Task: estimate the Stillinger-Weber (force field) result for cubic HgTe (mercury(II) telluride) [F-43m] (+0.8% [001] uniaxial strain).
Answer: volume 33.8 Å³/atom
Experimentally, unstrained HgTe (F-43m) has a volume of 34.01 Å³/atom (diffraction).

Q: What does DFT (r2SCAN) give for Hf5NbN6 [P-3m1] (+1% biaxial strain in the (0001) plane)?
A: The lattice constant a is 3.213 Å, the lattice constant c is 15.44 Å, the density is 12.87 g/cm³, the mean distance to the nearest neighbour is 2.245 Å, the shortest distance from N to its first shell of neighbours is 2.208 Å and the longest distance from N to its first shell of neighbours is 2.275 Å.

Task: estimate the DFT (PBE) result for tetragonal In$_2$AlN$_3$ [I-4m2].
Answer: density 5.882 g/cm³, mean distance to the nearest neighbour 2.056 Å, lattice constant a 3.402 Å, lattice constant c 14.57 Å and mean distance from the In site to its 4 nearest neighbours 2.168 Å

Q: What does PBE+D3(BJ) give for trigonal Hf$_2$ZrS$_6$ [P-3m1]?
A: The lattice constant a is 3.611 Å, the lattice constant c is 17.23 Å, the density is 5.470 g/cm³, the mean distance to the nearest neighbour is 2.543 Å, the shortest distance from Hf to its first shell of neighbours is 2.538 Å and the longest distance from Hf to its first shell of neighbours is 2.538 Å.

Q: What does GLLB-SC give for cubic BaBrI [F-43m] (4 GPa)?
A: The calculated smallest direct gap is 6.741 eV.
Experiment gives BaBrI (Pnma) at ambient pressure a band gap of 5.58 eV (measured exciton peak).

Q: What does DFT (PBEsol) give for monoclinic TaNb$_5$N$_6$ [C2/m] (+1% (001) biaxial strain)?
A: The longest distance from N to its first shell of neighbours is 2.281 Å and the strain normal to the (001) plane is -0.743 %.

Q: What does DFT (LDA) give for tetragonal Na$_4$Ag$_4$Se$_2$TeS [I4mm] (-0.8% [100] uniaxial strain) (remark: doubtful: the gap is so narrow that the bands may be crossed or inverted)?
A: The calculated band gap is 0.07 eV.

Task: estimate the PBE+rVV10L result for hexagonal close-packed aluminium.
Answer: density of states within about 0.2 eV of the Fermi level 0.415 states/eV per atom

Q: What does RPBE give for orthorhombic AuAg$_2$Bi$_2$ [Cmce]?
A: The density of states within about 0.2 eV of the Fermi level is 0.434 states/eV per atom.

Task: estimate the Stillinger-Weber (force field) result for tetragonal Cd$_6$ZnS$_7$ [I-4m2] (-2% (110) biaxial strain).
Answer: volume 23.4 Å³/atom

Q: What does MACE-MPA-0 (machine-learned potential) give for CaMgHf₂P₄ [P4/mmm]?
A: The volume is 19.2 Å³/atom.

Task: estimate the DFT (PBEsol) result for trigonal HfTi$_2$O$_6$ [P-3m1].
Answer: hole mass (harmonic mean over directions) 0.642 m_e

Task: estimate the DFT (PBEsol) result for monoclinic Ba$_4$P$_2$FCl [C2/m] (+1% (010) biaxial strain).
Answer: volume 32.0 Å³/atom

Task: estimate the CHGNet 0.3.0 (machine-learned potential) result for alpha-PbO2-type GeO2 [Pbcn].
Answer: volume 9.5 Å³/atom
Experimentally, GeO2 (P42/mnm) has a volume of 9.26 Å³/atom (diffraction).

Task: estimate the GW (G0W0@PBEsol) result for zincblende zinc(II) sulfide [F-43m] (+2% [111] uniaxial strain).
Answer: calculated band gap 3.21 eV
Measurements on unstrained ZnS (β, F-43m) find a band gap of 3.6 eV (0 K).

Task: estimate the DFT (PBE) result for orthorhombic NbPtNi [Imm2].
Answer: formation energy -0.50 eV/atom

Q: What does SevenNet-l3i5 (machine-learned potential) give for TiSiO4 [R-3m] (at 8 GPa)?
A: The volume is 19.3 Å³/atom.

Q: What does DFT (PBE) give for ZnCdO2 [Cm] (-1% biaxial strain in the (010) plane)?
A: The volume is 14.3 Å³/atom.

Task: estimate the DFT (PBEsol) result for monoclinic GeSi$_5$C$_5$Sn [Cm].
Answer: shortest distance from C to its first shell of neighbours 1.881 Å and longest distance from C to its first shell of neighbours 2.215 Å

Task: estimate the DFT (PBE) result for Ga2AlN3 [Cc] (-2% biaxial strain in the (001) plane).
Answer: calculated band gap 2.45 eV
In experiments on Ga2AlN3 (alloy, P63mc), the band gap is 4.09 eV (film, photoluminescence peak).

Task: estimate the DFT (LDA) result for trigonal AgInAsCl [P3m1] (+2% (0001) biaxial strain).
Answer: lowest optical phonon at the zone centre (negative if imaginary) 26.44 cm⁻¹

Q: What does DFT (PBE) give for tetragonal Cr$_2$Fe$_2$C [P4/mmm] (remark: doubtful)?
A: The formation energy is 0.16 eV/atom.

Q: What does PET-OMat-S (machine-learned potential) give for monoclinic Ti$_7$NiSi$_8$ [Pm]?
A: The shear modulus (Hill average) is 71.91 GPa, the Young's modulus (Hill average) is 184.6 GPa, the Poisson's ratio (Hill average) is 0.284, the longitudinal speed of sound in a polycrystal is 7.364 km/s, the transverse speed of sound in a polycrystal is 4.047 km/s and the elastic Debye temperature is 549.3 K.

Task: estimate the DFT (PBE) result for Cs2Cu2Br5I [Fmm2].
Answer: lowest optical phonon at the zone centre (negative if imaginary) 20.61 cm⁻¹